Ge1 Si2 Sn3 [Imm2, #44], (001)-plane biaxial strain: -0.5% / PBE0-1/3 / volume: 26.9 Å³ per atom
Mg3 S2 Se3 Te1 Zn3 [Cm, #8] / DFT-r2SCAN / volume: 24.3 Å³ per atom
NbW [Cmmm] / DFT (LDA) / volume: 16.1 Å³ per atom
NiAs-type BaO [P6₃/mmc, #194], P63/mmc starting geometry / PET-MAD-S 1.6 (machine-learned potential) / volume: 20.6 Å³ per atom
beryllium zinc oxide (BeZn₃O₄) [I4̄2m, #121] / DFT-HSE06 / calculated smallest direct gap: 3.261 eV
Ag₅Cu₃ intermetallic [P4/mmm, #123] / DFT (LDA) (remark: doubtful: it includes the strain energy of another functional's geometry) / energy of formation: 0.06 eV per atom
rocksalt CaTe / PBEsol+D3(BJ) / volume: 29.7 Å³ per atom [lab value: volume 31.93 Å³/atom (diffraction)]
ScHf3O2S2 [P3m1] / r2SCAN+SOC / volume: 14.1 Å³ per atom